tetragonal Sc₂CoNi₃Si₄ (P4̄m2) by DFT-r2SCAN => volume per atom 13.7 Å3/atom
trigonal WHg₂P₂S₂ (P3m1) by r2SCAN+rVV10 => theoretical bandgap 0.38 eV
monoclinic KFeSe₂ (C2/c) by r2SCAN+rVV10 => E_f -0.91 eV/atom
tetragonal caesium tetrafluoroaluminate (I4̄2m) by DFT-PBE => volume per atom 24.6 Å3/atom [experiment: CsAlF4 (P-62m): volume = 16.12 Å³/atom (diffraction)]
Cs2NaGaP2 (Ibam) by HSEsol => volume per atom 28.5 Å3/atom
tetragonal Ca₇SiSb₂O₂ (I4/mmm) by r2SCAN+rVV10 => volumetric mass density 3.48 g/cm³, energy relative to competing phases -2 meV/atom, cohesive energy (E_coh) 4.43 eV/atom
Pt2SnSb (P-6m2) by DFT-r2SCAN => net spin moment 0.00 Bohr magnetons per atom
tetragonal CaMgBe₂Se₄ (I4̄) by DFT-HSE06 => theoretical direct gap E_g^dir 3.40 eV, volumetric mass density 3.67 g/cm³, energy relative to competing phases 154 meV/atom
monoclinic stannous phosphite (Cc) by r2SCAN+rVV10 => E_f -1.67 eV/atom
TiAl4C4 (P-3m1) by DFT-PBE => net spin moment 0.00 Bohr magnetons per atom
monoclinic Rb₂FeI₄ (P2₁) by PBEsol+DMFT at 600 K => magnetic-ion contribution to the states at the poorer edge of that gap 81 %
tetragonal SrRu₂Ge₂ (I4/mmm) by DFT-r2SCAN => shear modulus G 58 GPa, E 140 GPa
orthorhombic Y₄BiO₄Cl (Cmmm) by r2SCAN+rVV10 => volume per atom 18.7 Å3/atom
defect chalcopyrite mercury indium selenide by r2SCAN+rVV10 => bulk modulus B 34 GPa
tetragonal PaSbTe (P4/nmm), without spin polarization by r2SCAN+rVV10 => volumetric mass density 9.63 g/cm³, cohesive energy (E_coh) 4.85 eV/atom, DOS at the Fermi level 2.027 per eV per atom
tetragonal Rb₅OI₂Br (P4/mmm) by r2SCAN+rVV10 => net spin moment 0.00 Bohr magnetons per atom
rhombohedral Li₂MnTeSe (R3m) by DFT-r2SCAN => net spin moment 0.00 Bohr magnetons per atom
Ti3Re3Si2B (P-6) by DFT-r2SCAN => E_f -0.70 eV/atom
tetragonal Ni₂Si₉C₈ (I4̄m2) by the learned potential PET-OMATPES, at its own relaxed structure and not DFT's => MLIP-relaxed volume 10.42 Å3/atom, formation energy from a machine learning potential at its own optimized geometries -0.187 eV/atom, MLIP energy above competing phases (MLIP-relaxed structures) 154 meV/atom
rhombohedral Sr₄MnO₅ (R3̄m), bands: pbesol by DFT-PBEsol => bandwidth W of the frontier d manifold 2.38 eV, maximum hopping amplitude t_max of the frontier d bands 0.323 eV, variation in orbital energy among the frontier d orbitals 0.79 eV
monoclinic Na₂FeInO₄ (P2/m) by DFT-r2SCAN => maximum atomic magnetic moment μ_max 3.95 μB, μ_0M_s 0.00 T, energy by which FM order is favored over the best competing order -9 meV per magnetic atom
rhombohedral La₃SbO₃F₃ (R3̄m) by r2SCAN+D4 => E_f -3.70 eV/atom
vacancy-ordered double perovskite dipotassium hexachloropalladate by DFT-r2SCAN => volumetric mass density 2.84 g/cm³, energy relative to competing phases -108 meV/atom, cohesive energy (E_coh) 2.91 eV/atom
rhombohedral BaPbVI₆ (R3) by DFT-PBE => volumetric mass density 4.52 g/cm³, energy relative to competing phases 38 meV/atom, cohesive energy (E_coh) 2.97 eV/atom
tetragonal LiAgIn₂Po₄ (I4̄) by DFT-r2SCAN => volume per atom 36.9 Å3/atom
orthorhombic Pr₂MgO₄ (Cmce) by DFT-r2SCAN => volume per atom 13.4 Å3/atom
tetragonal Mg₂Ni₄GeO₈ (I4/mmm) by r2SCAN+U => volume per atom 9.7 Å3/atom
AlRuO4 (I41md) by r2SCAN+rVV10 => theoretical bandgap 0.11 eV
rhombohedral Pb₄SbS₅ (R3̄m) by r2SCAN+rVV10 => E_f -0.50 eV/atom
CuAu3 (Pmmn) by DFT-r2SCAN => net spin moment 0.00 Bohr magnetons per atom
orthorhombic TaCoSi (Pnma) by DFT-PBE => net spin moment 0.00 Bohr magnetons per atom
tetragonal CrHfF₆ (I4/mmm) by r2SCAN+U+rVV10 => net spin moment 0.00 Bohr magnetons per atom